Crystal, Space group, System, Method, Remark, Result, measured
HfPd6Zn, P4/mmm, -0.75% biaxial strain in the (001) plane, DFT (r2SCAN), -, lattice constant a 3.915 Å; lattice constant c 7.899 Å; density 12.10 g/cm³; mean distance to the nearest neighbour 2.763 Å; shortest distance from Hf to its first shell of neighbours 2.768 Å; longest distance from Hf to its first shell of neighbours 2.800 Å, -
cubic lithium bismuthide, "Fm-3m, no. 225", -, DFT-PBEsol, -, lattice constant a 6.645 Å; density 5.202 g/cm³; mean distance to the nearest neighbour 2.877 Å; mean distance from Bi to its 8 nearest neighbours 2.877 Å, "a = 6.708 Å (cubic), density 5.06 g/cm³ (Fm-3m)"
SrW2O6, "C2/m, no. 12", (001)-plane biaxial strain: -1.5%, hybrid DFT (HSE06), -, lattice constant a 4.999 Å; lattice constant b 8.671 Å; lattice constant c 5.722 Å; density 7.402 g/cm³; mean distance to the nearest neighbour 1.957 Å; shortest distance from O to its first shell of neighbours 1.867 Å, -
Ca2InGaN2, "P4mm, no. 99", under 6 GPa, DFT (r2SCAN), -, lattice constant a 3.524 Å; lattice constant c 7.712 Å; density 5.075 g/cm³; mean distance to the nearest neighbour 2.077 Å; shortest distance from Ca to its first shell of neighbours 2.331 Å; longest distance from Ca to its first shell of neighbours 2.499 Å, -
Hf2N2S, "P6_3/mmc, no. 194", -, DFT (r2SCAN), -, lattice constant a 3.571 Å; lattice constant c 12.75 Å; density 9.832 g/cm³; mean distance to the nearest neighbour 2.245 Å; shortest distance from Hf to another atom 2.108 Å, -
Ni2AuSn2, P3m1, at 3 GPa, DFT (r2SCAN), -, lattice constant a 4.256 Å; lattice constant c 5.273 Å; density 11.08 g/cm³; mean distance to the nearest neighbour 2.561 Å, -
BeZn3Te4, "I-42m, no. 121", -, DFT (r2SCAN), -, lattice constant a 6.001 Å; lattice constant c 11.98 Å; density 5.508 g/cm³; mean distance to the nearest neighbour 2.534 Å, -
Ga2Al4PNAs4, "Cm, no. 8", -, hybrid DFT (HSE06), -, lattice constant a 6.634 Å; lattice constant b 11.53 Å; lattice constant c 6.629 Å; density 4.101 g/cm³; mean distance to the nearest neighbour 2.207 Å; β of the conventional cell 109.0 °, -
B5P3AsSb, "R3m, no. 160", -, DFT (r2SCAN), -, lattice constant a 3.349 Å; lattice constant c 41.12 Å; density 4.286 g/cm³; mean distance to the nearest neighbour 1.998 Å, -
MgTiTeO6, "P312, no. 149", -, DFT (r2SCAN), -, lattice constant a 5.070 Å; lattice constant c 4.524 Å; density 4.877 g/cm³; mean distance to the nearest neighbour 1.957 Å, -
ZrAuIn, "F-43m, no. 216", (111)-plane biaxial strain: -1.5%, DFT (r2SCAN), -, lattice constant a 6.430 Å; density 10.07 g/cm³; mean distance to the nearest neighbour 2.774 Å; shortest distance from In to its first shell of neighbours 2.775 Å; longest distance from In to its first shell of neighbours 2.813 Å; strain normal to the (111) plane 1.139 %, -
BaCu2O2, I41/amd, -, DFT (r2SCAN), -, lattice constant a 5.730 Å; lattice constant c 10.03 Å; density 5.977 g/cm³; mean distance to the nearest neighbour 1.987 Å, "a = 5.722, c = 10.064 Å (diffraction)"
BaAu2GaGe, "I-4m2, no. 119", -, DFT-PBEsol, -, lattice constant a 4.586 Å; lattice constant c 10.68 Å; density 9.965 g/cm³; mean distance to the nearest neighbour 2.797 Å, -
Sr2SnPbSi, "Pm, no. 6", (010)-plane biaxial strain: -1.2%, DFT (r2SCAN), -, lattice constant a 4.124 Å; lattice constant b 4.779 Å; lattice constant c 8.054 Å; density 5.723 g/cm³; mean distance to the nearest neighbour 2.951 Å; shortest distance from Pb to its first shell of neighbours 2.678 Å, -
wurtzite gallium phosphide, -, (11-20)-plane biaxial strain: -0.75%, DFT (r2SCAN), -, lattice constant a 3.822 Å; lattice constant c 6.288 Å; density 4.179 g/cm³; mean distance to the nearest neighbour 2.345 Å; shortest distance from P to its first shell of neighbours 2.345 Å; longest distance from P to its first shell of neighbours 2.355 Å, "GaP (P63mc): a = 3.839, c = 6.34 Å (nanostructure, powder X-ray diffraction); unstrained GaP (zincblende, F-43m): density 4.13 g/cm³ (300 K)"
InAl3P4, P-4m2, at 0.5 GPa, DFT (r2SCAN), -, lattice constant a 3.933 Å; lattice constant c 11.14 Å; density 3.079 g/cm³; mean distance to the nearest neighbour 2.391 Å; shortest distance from In to its first shell of neighbours 2.519 Å; longest distance from In to its first shell of neighbours 2.519 Å, -
Sn5Si2C, "P3m1, no. 156", -, DFT (r2SCAN), -, lattice constant a 4.172 Å; lattice constant c 13.91 Å; density 5.242 g/cm³; mean distance to the nearest neighbour 2.414 Å; shortest distance from C to its first shell of neighbours 1.893 Å; longest distance from C to its first shell of neighbours 1.893 Å, -
ScPt2Ag, "P4/mmm, no. 123", -, DFT (r2SCAN), -, lattice constant a 4.109 Å; lattice constant c 3.863 Å; density 13.82 g/cm³; mean distance to the nearest neighbour 2.820 Å; mean distance from Pt to its 12 nearest neighbours 2.848 Å, -
TiCoAgCu, "P4mm, no. 99", under 8 GPa, DFT (r2SCAN), -, lattice constant a 2.994 Å; lattice constant c 5.853 Å; density 8.806 g/cm³; mean distance to the nearest neighbour 2.494 Å; shortest distance from Ti to its first shell of neighbours 2.397 Å; longest distance from Ti to its first shell of neighbours 3.026 Å, -
Sr2HfO4, "Pbam, no. 55", (001)-plane biaxial strain: -1.5%, hybrid DFT (HSE06), -, lattice constant a 5.944 Å; lattice constant b 10.12 Å; lattice constant c 3.379 Å; density 6.829 g/cm³; mean distance to the nearest neighbour 2.197 Å; shortest distance from O to its first shell of neighbours 2.043 Å, -
Ag3As11, Cm, +1% biaxial strain in the (001) plane, hybrid DFT (HSE06), -, lattice constant a 14.35 Å; lattice constant b 8.243 Å; lattice constant c 7.031 Å; density 5.321 g/cm³; mean distance to the nearest neighbour 2.474 Å; shortest distance from Ag to its first shell of neighbours 2.622 Å, -
ScInWO6, "P-31c, no. 163", -, hybrid DFT (HSE06), -, lattice constant a 5.214 Å; lattice constant c 9.100 Å; density 6.815 g/cm³; mean distance to the nearest neighbour 1.961 Å, -
boron sulfide, "Cmc2_1, no. 36", -0.5% axial strain in the [100] direction, DFT (r2SCAN), -, lattice constant a 9.535 Å; lattice constant b 5.676 Å; lattice constant c 5.290 Å; density 2.733 g/cm³; mean distance to the nearest neighbour 1.896 Å; shortest distance from B to its first shell of neighbours 1.866 Å, "unstrained B2S3 (amorphous, vitreous): density 1.55 g/cm³"
cubic germanium telluride, -, -, DFT (r2SCAN), -, lattice constant a 5.975 Å; density 6.236 g/cm³; mean distance to the nearest neighbour 2.987 Å, "a = 6.01 Å (rocksalt), density 6.16 g/cm³ (cubic, 298 K)"
Bi2In2S5O, P1, -, DFT (r2SCAN), -, lattice constant a 6.466 Å; lattice constant b 6.641 Å; lattice constant c 6.862 Å; density 5.843 g/cm³; mean distance to the nearest neighbour 2.382 Å; shortest distance from O to its first shell of neighbours 2.116 Å, -
cubic BaOsO3, -, under 12 GPa, DFT (r2SCAN), -, lattice constant a 3.944 Å; density 10.17 g/cm³; mean distance to the nearest neighbour 2.135 Å; shortest distance from O to its first shell of neighbours 1.972 Å; longest distance from O to its first shell of neighbours 1.972 Å; change in volume -5.145 %, BaOsO3 (Pm-3m) at ambient pressure: a = 4.026 Å (polycrystal)
Rb2VCl3F, "Immm, no. 71", +0.8% axial strain in the [001] direction, hybrid DFT (HSE06), not the ground state, lattice constant a 4.223 Å; lattice constant b 5.097 Å; lattice constant c 16.83 Å; density 3.183 g/cm³; mean distance to the nearest neighbour 2.620 Å; shortest distance from F to its first shell of neighbours 2.111 Å, -
AuAg3, "Pmm2, no. 25", -, DFT-PBEsol, -, lattice constant a 2.844 Å; lattice constant b 4.723 Å; lattice constant c 4.987 Å; density 12.91 g/cm³; mean distance to the nearest neighbour 2.844 Å, -
Rb2K2BeAs2, "R-3m, no. 166", -, hybrid DFT (HSE06), -, lattice constant a 5.771 Å; lattice constant c 26.88 Å; density 2.622 g/cm³; mean distance to the nearest neighbour 2.890 Å; mean distance from As to its nearest neighbour 2.073 Å, -
YInS3, "Cm, no. 8", -, r²SCAN+D3(BJ), -, lattice constant a 6.935 Å; lattice constant b 4.005 Å; lattice constant c 9.117 Å; density 3.933 g/cm³; mean distance to the nearest neighbour 2.525 Å; mean distance from S to its nearest neighbour 2.523 Å, -
In3GaP2Sb2, "Cm, no. 8", -, DFT (r2SCAN), -, lattice constant a 14.38 Å; lattice constant b 4.311 Å; lattice constant c 7.512 Å; density 5.215 g/cm³; mean distance to the nearest neighbour 2.564 Å; β of the conventional cell 100.2 °, -
Sc2Te3, C2/c, at 2 GPa, DFT (r2SCAN), -, lattice constant a 7.118 Å; lattice constant b 12.27 Å; lattice constant c 7.042 Å; density 5.415 g/cm³; mean distance to the nearest neighbour 2.881 Å; shortest distance from Te to its first shell of neighbours 2.874 Å, Sc2Te3 (phase not stated) at ambient pressure: density 5.29 g/cm³